DFT results

B2 ZnY | MACE-MPA-0 (machine-learned potential) | cell volume per atom 22.9 Å³ per atom; vs measured: volume = 22.56 Å³/atom (diffraction)
Hg$_{5}$S$_{4}$Se (R3m) | PBEsol | cell volume per atom 26.2 Å³ per atom
intermetallic NiFe (P-6m2), -0.8% [1-100] uniaxial strain | EAM (force field) | cell volume per atom 10.6 Å³ per atom; vs measured: unstrained NiFe (P4/mmm): volume = 11.49 Å³/atom (diffraction)
Mn (Fm-3m) | PBE+SOC | cell volume per atom 10.8 Å³ per atom; vs measured: Mn (I-43m): volume = 12.21 Å³/atom (298 K, diffraction)
GeSi3O8 (C2), -0.8% biaxial strain in the (001) plane | PBEsol | cell volume per atom 14.5 Å³ per atom
CoSb2O6 (P42/mnm) | PBE+U | cell volume per atom 11.7 Å³ per atom; vs measured: volume = 11.14 Å³/atom (diffraction)
SrCdAsCl (Pmm2) | SevenNet-l3i5+D3(BJ) (machine-learned potential) (remark: doubtful) | cell volume per atom 25.4 Å³ per atom
cadmium mercury zinc telluride Cd$_{3}$HgZn$_{2}$Te$_{6}$ (Cm) | PBE | cell volume per atom 34.0 Å³ per atom
aluminum gallium arsenide Al$_{3}$GaAs$_{4}$ (P-43m), -0.75% biaxial strain parallel to (111) | GFN1-xTB (tight binding) | cell volume per atom 22.0 Å³ per atom
ZrOS (P213) | PBE | cell volume per atom 15.8 Å³ per atom; vs measured: volume = 15.40 Å³/atom (diffraction)
indium aluminum nitride In$_{5}$AlN$_{6}$ (Cm), +0.75% [100] uniaxial strain | PBEsol | cell volume per atom 14.6 Å³ per atom
Mg2Cd2Se3Te (Cm), +2.4% biaxial strain in the (001) plane | LAK | cell volume per atom 30.7 Å³ per atom
WPtS2Se2 (Imm2) | PBEsol | cell volume per atom 20.8 Å³ per atom
intermetallic Ti$_{7}$V (P-6m2), -1% biaxial strain parallel to (0001) | PBEsol | cell volume per atom 16.1 Å³ per atom
KTiHf2O6 (Fm-3m) | MACE-MPA-0 (machine-learned potential) | cell volume per atom 13.8 Å³ per atom
magnesium zinc oxide MgZn$_{5}$O$_{6}$ (R3) | SevenNet-0 (machine-learned potential) | cell volume per atom 12.4 Å³ per atom
wurtzite CuCl (P63mc), -1% uniaxial strain along [1-100] | PBE | cell volume per atom 20.1 Å³ per atom; vs measured: unstrained CuCl (P63mc): volume = 21.25 Å³/atom (diffraction)
WMoN (I41md), -2% uniaxial strain along [110] | PET-MAD-S 1.6 (machine-learned potential) | cell volume per atom 11.9 Å³ per atom
ZnO (F-43m) | PET-MAD-S 1.6 (machine-learned potential) | cell volume per atom 11.8 Å³ per atom; vs measured: ZnO (P63mc): volume = 11.90 Å³/atom (293 K, diffraction)
CdZnTe2 (R-3m) | SevenNet-0 (machine-learned potential) | cell volume per atom 26.4 Å³ per atom
Zr5AlSiC3 (R3m) | r2SCAN | cell volume per atom 16.1 Å³ per atom
paraelectric LiTaO$_{3}$, under an applied pressure of 12 GPa | PET-MAD-S 1.6 (machine-learned potential) | cell volume per atom 9.9 Å³ per atom; vs measured: LiTaO3 (R3c) at ambient pressure: volume = 10.56 Å³/atom (diffraction)
gallium aluminum nitride GaAl$_{2}$N$_{3}$ (Cm), +3.6% biaxial strain parallel to (001) | CHGNet 0.3.0 (machine-learned potential) | cell volume per atom 11.3 Å³ per atom
barium zirconium titanium oxide Ba$_{3}$ZrTi$_{2}$O$_{9}$ (Pmm2), -1% [001] uniaxial strain | PBEsol | cell volume per atom 13.3 Å³ per atom